DFT results

formula; space group; system; theory; remark; result; measured
BiCsSSe; No. 160; under biaxial strain of +0.8% in the (0001) plane; DFT-PBEsol; -; average volume per atom 31.6 A^3/atom; -
Al6ScMg; No. 123; under biaxial strain of -1% in the (001) plane; rev-vdW-DF2; -; average volume per atom 17.2 A^3/atom; -
Ni7Cd; Fm-3m; -; GAM; -; calculated band gap 0.00 eV; -
WCrP8; No. 5; -; MS-PBEl; doubtful: it includes the strain energy of another functional's geometry; ΔEf -0.22 eV atom⁻¹; -
Ta6O; No. 12; under 3 GPa pressure; DFT-PBEsol; -; average volume per atom 15.9 A^3/atom; -
Fe5Pt; No. 12; without spin polarization; DFT (LDA); doubtful: it includes the strain energy of another functional's geometry; total energy with respect to the ferromagnetically initialised solution -60.42 meV per Fe atom; -
FeZr2N; No. 194; -; hybrid DFT (HSE06); -; "DOS near EF (about ±0.2 eV) 0.283 states/eV per atom; spin polarization around the Fermi energy 26.38 %; maximum site-projected spin moment 2.437 Bohr magnetons"; -
HgAs2; No. 33; constrained to the ZnAs2 lattice; DFT-PBEsol; -; calculated direct band gap 0.688 eV; -
Pt3Pd3Ru2; No. 21; -; DFT-PBEsol; -; ΘD (elastic) 367.1 K; -
BaAg2IrF8; P2/m; +1.5% biaxial strain in the (100) plane; SevenNet-0 (machine-learned potential); -; "strain-induced change in total energy 1.445 meV/atom; half-trace of the in-plane stress tensor (compression negative) 0.900 GPa"; -
CuScF6; No. 166; -; DFT-PBEsol; -; "calculated density 4.532 g/cm³; mean nearest-neighbor separation 1.929 Å; unit cell dimension a 6.524 Å; c lattice constant 6.635 Å; average nearest-neighbor distance at the 12-coordinate Sc site 2.443 Å"; -
Nb4P5; No. 87; under biaxial strain of +1% in the (001) plane; PET-OMat-S (machine-learned potential); -; "strain-induced change in total energy 2.715 meV/atom; half-trace of the in-plane stress tensor (compression negative) 2.449 GPa"; -
SeS; No. 1; -; r2SCAN+D3(BJ); doubtful: it relaxed to a cell whose proportions differ from the given one's by over 8%; average volume per atom 25.9 A^3/atom; -
SnMgCSe; No. 39; -; MACE-MPA-0 (machine-learned potential); -; "shear sound speed (polycrystalline) 2.465 km/s; ΘD (elastic) 299.1 K"; -
Ni15CoFe4; No. 123; under uniaxial strain of -2% in the [110] direction; hybrid DFT (HSE06); -; "DOS near EF (about ±0.4 eV) 0.256 states/eV per atom; spin polarization around the Fermi energy -22.02 %; maximum site-projected spin moment 3.496 Bohr magnetons"; -
Co7Pt; No. 187; -; DFT-PBEsol; -; ΔEf -0.02 eV atom⁻¹; -
In5AlP6; Pm; -; DFT-PBEsol; -; average electron effective mass 0.08 m0; -
La4Ru4AlGa; C2; -; DFT-PBEsol; -; DOS near EF (about ±0.2 eV) 0.595 states/eV per atom; -
Zn3SiGe2C3S3; No. 159; -; PET-OMat-S (machine-learned potential); -; average volume per atom 15.1 A^3/atom; -
Al5Ir3Co3Ge; No. 35; -; MACE-MPA-0 (machine-learned potential); -; bulk modulus K 226 GPa; -
In2Ag6Cu3; No. 12; constrained to the Au3Ag6In2 lattice; DFT (r2SCAN); -; "mean nearest-neighbor separation 2.837 Å; average nearest-neighbor distance at the 12-coordinate Cu site 2.939 Å"; -
famatinite-type Cu3SbSe4; -; -; DFT (LDA); doubtful: it includes the strain energy of another functional's geometry; ΔEf 0.00 eV atom⁻¹; formation enthalpy -178.6 kJ/mol (powder, 298 K, EMF)
post-perovskite MgGeO3; No. 63; under biaxial strain of +0.5% in the (001) plane; PET-OMAD-S (machine-learned potential); -; average volume per atom 9.2 A^3/atom; unstrained MgGeO3 (C2/c): volume 10.88 Å³/atom (293 K, diffraction)
Hf6SnBi2; P-62m; -1.5% uniaxial strain along [0001]; DFT (r2SCAN); -; average volume per atom 22.6 A^3/atom; -